Within EAM (force field), Mo₅Ta in Cmmm (biaxial ε_∥ = +2%, (001) plane) is found to have a mean atomic volume of 16.3 Å³/atom.

Sn₃SeTe₂ in Immm was studied in PET-OMat-S (machine-learned potential), where its mean atomic volume equals 31.1 Å³/atom.

greenockite (CdS) (biaxial ε_∥ = +1%, (112̄0) plane) was studied in r2SCAN, where its mean atomic volume equals 25.7 Å³/atom. Experimentally, unstrained CdS (P63mc) has a volume of 25.12 Å³/atom (diffraction).

Within PBEsol, Mg3CdO4 in Cmmm (at 10 GPa) is found to have a mean atomic volume of 9.8 Å³/atom.

Within r2SCAN, VHf₃P₄ in P3m1 (remark: doubtful) is found to have a mean atomic volume of 17.2 Å³/atom.

Au₃Ta in P6̄m2 was studied in EAM (force field), where its mean atomic volume equals 17.5 Å³/atom.

PdAuAgIn2 in P3m1 was studied in r2SCAN, where its mean atomic volume equals 20.2 Å³/atom.

Within LDA, Au3NbSe4 in P-43m is found to have a mean atomic volume of 26.6 Å³/atom.

AgNi₂Cr in P4/mmm (at p = 2.5 GPa) was studied in PBEsol, where its mean atomic volume equals 11.9 Å³/atom.

Within PBEsol, ordered Hf₀.₅Zr₀.₅RuSb in P4̄m2 is found to have a mean atomic volume of 20.4 Å³/atom.

Within r2SCAN, CuTi₄ in I4/mmm is found to have a mean atomic volume of 16.1 Å³/atom.

Within r2SCAN, BiCu₃Se₄ in P4̄3m is found to have a mean atomic volume of 23.4 Å³/atom.

Zn₆SeTe₅ in P3m1 was studied in PET-OMat-S (machine-learned potential), where its mean atomic volume equals 28.6 Å³/atom.

Pt2Mo-type Ni₂V was studied in r2SCAN+rVV10, where its mean atomic volume equals 11.0 Å³/atom. Experiment gives it a volume of 11.57 Å³/atom (diffraction).

Within MS1, La₂O₂Se in I4/mmm (biaxial ε_∥ = -0.5%, (001) plane) is found to have a mean atomic volume of 20.6 Å³/atom. Experimentally, unstrained La2O2Se (P-3m1) has a volume of 20.44 Å³/atom (diffraction).

LiAg₂AsTe₄ in I4̄ was studied in HSE06, where its mean atomic volume equals 31.1 Å³/atom.

ordered Rb₀.₅Li₂.₅H₂At in C222 was studied in PET-MAD-S 1.6 (machine-learned potential), where its mean atomic volume equals 18.5 Å³/atom.

Within BEEF-vdW, VTaSi₂P₂ in P4mm is found to have a mean atomic volume of 14.2 Å³/atom.

AgYO₂ in P6₃/mmc (at p = 8 GPa) was studied in LDA, where its mean atomic volume equals 14.7 Å³/atom.

Within r2SCAN+SOC, CuNb₂ in P4/nmm is found to have a mean atomic volume of 16.1 Å³/atom.

Within PBEsol, ordered Sr₂AuAs₀.₅P₀.₅ in P2/m is found to have a mean atomic volume of 30.5 Å³/atom.

zinc-blende ZnS in F4̄3m was studied in vdW-DF3-opt1, where its mean atomic volume equals 19.3 Å³/atom. Experiment gives it a volume of 19.84 Å³/atom (diffraction).

Within HSE06, SnCuAu in Imm2 is found to have a mean atomic volume of 19.2 Å³/atom.

Fe2Al3 in P-3m1 was studied in EAM (force field), where its mean atomic volume equals 16.1 Å³/atom.

Within PET-MAD-S 1.6 (machine-learned potential), RhKSSe in R3m is found to have a mean atomic volume of 21.5 Å³/atom.

Ga₆InAs₅Sb₂ in Imm2 (at p = 4.5 GPa) was studied in PET-OMat-S (machine-learned potential), where its mean atomic volume equals 24.5 Å³/atom.

Within PBEsol, PbBa₄O₅ in I4 (biaxial ε_∥ = +3%, (001) plane) is found to have a mean atomic volume of 20.8 Å³/atom.

SnPt₂VCa in I4̄m2 was studied in r2SCAN+SOC, where its mean atomic volume equals 19.9 Å³/atom.

V2Fe in P-3m1 (at 2.5 GPa) was studied in HSEsol, where its mean atomic volume equals 11.4 Å³/atom.

Within r2SCAN, TaZrV2N4 in Pmm2 is found to have a mean atomic volume of 10.1 Å³/atom.

Within r2SCAN, Zn₃AuPt₂ in P4/mmm (at p = 3 GPa) is found to have a mean atomic volume of 14.4 Å³/atom.

Within rVV10, BiInSb₂Se₂Te₄ in Pm is found to have a mean atomic volume of 32.0 Å³/atom.